{"formula": "CaLiAs", "sg": "P63/mmc", "xc": "r2SCAN+rVV10", "enthalpy of formation [eV atom⁻¹]": -1.21}
{"formula": "Ga4Rb3AsBr12", "sg": "I23", "xc": "G₀W₀@r2SCAN, before the exciton", "calculated fundamental gap from G0W0 without electron–hole interaction [eV]": 5.47}
{"formula": "Cu2Ti2SiP", "sg": "P4mm", "xc": "anisotropic Eliashberg theory in r2SCAN", "superconducting transition temperature from anisotropic Eliashberg theory with the r2SCAN functional [K]": 0.0}
{"formula": "YLaCs2S4", "sg": "R-3m", "xc": "DFT-HSE06", "calculated min. direct gap [eV]": 3.55}
{"formula": "Li2PdSn", "sg": "Fm-3m", "xc": "DFT-r2SCAN", "volume [Å3/atom]": 15.2}
{"formula": "CrHfB4", "sg": "Cmmm", "xc": "DFT (LDA)", "58.4 nm reflectivity calculated with time-dependent DFT [%]": 33.6, "30.4 nm reflectivity calculated with time-dependent DFT [%]": 1.32, "inverse absorption coefficient α⁻¹ at 58.4 nm from time-dependent density functional theory [nm]": 7.4, "inverse absorption coefficient α⁻¹ at 30.4 nm from time-dependent density functional theory [nm]": 13.4}
{"formula": "Os2PrSi2", "sg": "I4/mmm", "xc": "PBEsol, Reuss's bound at 300 K", "BR (300 K, PBEsol) [GPa]": 155}
{"formula": "2H-MoTe2", "sg": "P63/mmc", "xc": "DD-r2SCANH with spin-orbit coupling", "DD-r2SCANH minimum direct gap minus fundamental gap [eV]": 0.07}
{"formula": "RaBa3N", "sg": "Cmcm", "xc": "DFT-r2SCAN", "ρ_calc [g/cc]": 3.98, "E_hull (compound itself excluded from the hull) [meV atom⁻¹]": 58, "E_coh [eV atom⁻¹]": 2.78, "total density of states (TDOS) at EF [per eV per atom]": 1.12}
{"formula": "Tl4La3Ge", "sg": "I4/mcm", "xc": "a learned potential, quasi-harmonic to first order, on a structure that the potential relaxed and DFT didn't", "orientationally averaged coefficient of linear thermal expansion α at room temperature from a machine-learned interatomic potential [10⁻⁶/K]": 13.6, "average coefficient of linear thermal expansion between 300 and 1000 K from a machine-learned interatomic potential [10⁻⁶/K]": 13.8, "mean Grüneisen constant at room temperature using a machine-learned force field": 1.79, "MLIP-predicted isochoric thermal pressure coefficient at room temperature [MPa/K]": 2.61, "linear thermal expansion coefficient along the a axis at room temperature from a machine-learning potential [10⁻⁶/K]": 14.0, "linear thermal expansion coefficient along the b axis at room temperature from a machine-learned potential [10⁻⁶/K]": 14.0}
{"formula": "LiI3", "sg": "P-62c", "xc": "r2SCAN+D4", "frequency of the softest optical mode at the Brillouin-zone center [cm-1]": -22, "maximum zone-center phonon frequency without the nonanalytic correction [cm-1]": 224}
{"formula": "Mg2ZnAs2", "sg": "P42/nmc", "xc": "DFT-HSE06", "magnetization M [μ_B/atom]": 0.00}
{"formula": "PbTlCl3", "sg": "Cmcm", "xc": "r2SCAN+rVV10", "remark": "without LO-TO splitting", "ω_max(Γ) [cm-1]": 233}
{"formula": "Li4NCl", "sg": "R-3m", "xc": "DFT-r2SCAN", "remark": "without LO-TO splitting", "ω_max(Γ) [cm-1]": 621}
{"formula": "Ir2NaSi2", "sg": "I4/mmm", "xc": "DFT-r2SCAN", "ρ_calc [g/cc]": 9.46, "total density of states (TDOS) at EF [per eV per atom]": 0.447}
{"formula": "Hf4N5", "sg": "I4/m", "xc": "r2SCAN, for the best-conducting or the mean polarisation", "lowest plasmon energy (best-conducting or mean polarization) [eV]": 1.58}
{"formula": "ZrSe2S", "sg": "P21/m", "xc": "r2SCAN, of the electrons alone", "birefringence Δn": 0.920, "n": 3.017}
{"formula": "Pt4PrB", "sg": "P6/mmm", "xc": "DFT-PBEsol", "f → unoccupied band transition energy within Hubbard-I [eV]": 3.8}
{"formula": "HgLi4P2", "sg": "R-3m", "xc": "DFT-HSE06", "calculated min. direct gap [eV]": 2.19}
{"formula": "Mg3Se8", "sg": "R-3", "xc": "DFT-r2SCAN", "volume [Å3/atom]": 23.8}
{"formula": "Zn2PCl", "sg": "Pmc21", "xc": "DFT-r2SCAN", "electronic dielectric permittivity εel (r2SCAN meta-GGA)": 5.44}
{"formula": "Bi2Cs3Br9 perovskite", "xc": "DFT-HSE06", "calculated E_gap [eV]": 3.12, "measured": "optical gap 2.58 eV (layered vacancy-ordered triple perovskite, powder, 300 K, diffuse reflectance)"}
{"formula": "CuYCaAs2", "sg": "P63mc", "xc": "DFT-r2SCAN", "mean screening shift of the As 3d5/2 core level [eV]": 0.25}
{"formula": "RhBa2Ge", "sg": "P4/nmm", "xc": "DFT-r2SCAN", "magnetization M [μ_B/atom]": 0.12}